Formula  Space group  System  Theory  Remark  Result  expt.
monoclinic ordered CoGe0.5Si0.5  P21  -1% uniaxial deformation along [010]  PBE  -  a 4.542 angstrom; lattice constant b 4.485 angstrom; cell length c 4.559 angstrom; mass per unit volume 7.817 g/cm3; nearest-neighbor distance averaged over all atoms 2.335 angstrom; distance from silicon to the closest atom in its first coordination shell 2.317 angstrom  -
monoclinic HfMo2SnS8  C2/m  -  PET-OMAD-S (machine-learned potential)  without LO-TO splitting  highest optical phonon frequency at Γ 350 1/cm  -
rhombohedral YScIn2N4  R-3m  -3% uniaxial deformation along [11-20]  MACE-MPA-0 (machine-learned potential)  -  E(ε) − E(0) 8.924 meV/atom; uniaxial stress (+ tensile, − compressive) -7.564 GPa  -
P2Se3  -  two-dimensional (2D) nanosheet, εyy = +2%, other strain components zero, y in-plane and ⊥ shortest lattice vector  PBEsol  -  electron affinity (EA) 3.7 eV  -
monoclinic Pd3NiGe2Si2  Pm  -  rSCAN  -  electronic density of states near the Fermi level (within about 0.2 eV) 0.301 states/eV per atom  -
Sc2Ga  P63/mmc  -  SCAN  -  computed energy band gap 0.0 eV  -
hexagonal CsMgCl3  P63/mmc  -0.75% uniaxial deformation along [0001]  LDA  -  cell volume per atom 26 Å³/atom  -
tetragonal SiS2  I-42d  at the lattice parameters of GeS2  PBE  -  lowest zone-centre optic mode frequency (negative when imaginary) 100.2 1/cm  -
trigonal Hf2MoN3  P-3m1  -  SevenNet-0 (machine-learned potential)  -  elastic stiffness coefficient c44 71.95 GPa; ν_VRH 0.435; polycrystalline P-wave velocity 5.109 km/s; polycrystalline transverse sound velocity 1.729 km/s; Debye temperature from elastic constants 261.6 K  -
Li2BiAsO6  P4/m  -  LDA  doubtful  electronic density of states near the Fermi level (within about 0.2 eV) 0.074 states/eV per atom  -
Ge7Si  C2/m  +0.5% biaxial strain in the (001) plane  SCAN  -  computed smallest direct gap 0.357 eV  -
monoclinic CdZn2SSe2  Cm  +1% uniaxial deformation along [100]  HSE06@PBE  -  computed energy band gap 1.8 eV  -
rhombohedral BiRuO3  R3c  +2% biaxial strain parallel to (0001)  PBEsol  -  computed energy band gap 0.0 eV  -
Li2PdH4  I4/mmm  -1.5% biaxial strain in the (001) plane  PBE  -  computed energy band gap 1.3 eV  -
wurtzite BP  -  -  GFN1-xTB (tight binding)  -  modulus of rigidity (Hill average) 137.0 GPa; Hill Young's modulus EH 321.0 GPa; elastic stiffness coefficient c11 360.9 GPa; elastic stiffness coefficient c12 76.59 GPa; elastic stiffness coefficient c13 43.21 GPa; elastic stiffness coefficient c33 417.7 GPa  BP (F-43m): shear modulus = 136 GPa, Young's modulus = 324 GPa
defect stannite ZnGa2S4  -  -  PBEsol+D3  doubtful: it includes the strain energy of another functional's geometry  ΔHf -1.0 eV per atom  -
rhombohedral Ag3AsSe3  R3c  (0001) biaxial strain, ε∥ = +1.5%, ε⊥ = 0  PBEsol  -  hole effective mass (harmonic mean over directions) 0.394 m0; E(ε) − E(0) 2.498 meV/atom; average in-plane stress (tensile positive) 1.233 GPa  -
Sn2PbSi5  Cmm2  -  r²SCAN  -  a 8.246 angstrom; lattice constant b 8.364 angstrom; cell length c 5.933 angstrom; mass per unit volume 4.748 g/cm3; nearest-neighbor distance averaged over all atoms 2.490 angstrom; distance from lead to the closest atom in its first coordination shell 2.621 angstrom  -
trigonal NaAsSeTe  P3m1  -  PET-OMat-S (machine-learned potential)  -  ΔHf -0.2 eV per atom  -
zinc blende ZnS  F-43m  -  PET-MAD-S 1.6 (machine-learned potential)  without LO-TO splitting  highest optical phonon frequency at Γ 277 1/cm  highest zone-centre phonon = 276.9 cm⁻¹ (inelastic neutron scattering at room temperature)
B4PN3  P-43m  -  PBE  -  hole effective mass (harmonic mean over directions) 0.424 m0; modulus of rigidity (Hill average) 261.2 GPa; Hill Young's modulus EH 596.6 GPa; elastic stiffness coefficient c11 566.2 GPa; elastic stiffness coefficient c12 133.4 GPa  -
Ta2O5  Cmmm  +4.5% uniaxial strain along [100]  HSE06@PBE  -  computed energy band gap 3.8 eV  unstrained Ta2O5 (phase not stated): band gap = 3.9 eV
monoclinic PbGeO2  Cm  8 GPa  LDA  -  cell volume per atom 14 Å³/atom  -
tetragonal ordered AlP0.5As0.5  P-4m2  -  HSE06@PBE  -  computed energy band gap 1.9 eV  -
GaAlN2  Cm  -  PBEsol  -  a 16.34 angstrom; lattice constant b 3.147 angstrom; cell length c 5.093 angstrom; mass per unit volume 4.745 g/cm3; nearest-neighbor distance averaged over all atoms 1.907 angstrom; conventional unit-cell parameter β 90.00 degrees  -
α-quartz SiO2  P3221  uniaxial strain ∥ [1-100]: +3%, transverse dimensions constant  HSE06  -  computed smallest direct gap 7.789 eV  unstrained SiO2 (P42/mnm): optical gap = 8.75 eV (single crystal, 290 K, optical absorption threshold)
trigonal In2GaP2Bi  P3m1  -0.5% biaxial strain parallel to (0001)  PBEsol  -  cell volume per atom 27 Å³/atom  -
monoclinic ordered Hf0.5Zr0.5O2  Pc  -  LDA  doubtful  electron effective mass m* 1.91 m0  -
orthorhombic ordered Mg0.25Zn0.75O  Amm2  -  r²SCAN  -  electron effective mass m* 0.25 m0  -
orthorhombic ZrNiGe2  Pmn21  -  PBE  -  a 3.948 angstrom; lattice constant b 6.094 angstrom; cell length c 5.508 angstrom; mass per unit volume 7.398 g/cm3; nearest-neighbor distance averaged over all atoms 2.507 angstrom; distance from nickel to the closest atom in its first coordination shell 2.432 angstrom  -
NbZrS2Te2  -  two-dimensional (2D) nanosheet, under an in-plane biaxial strain of +2.4%  PBEsol  -  electronic density of states near the Fermi level (within about 0.2 eV) 0.624 states/eV per atom; E(ε) − E(0) 9.259 meV/atom; avg. in-plane σ2D (tension > 0) 1.649 N/m  -
tetragonal LiSbVO4  P4322  -  r²SCAN  -  total magnetic moment per atom 0.1 μB/atom  -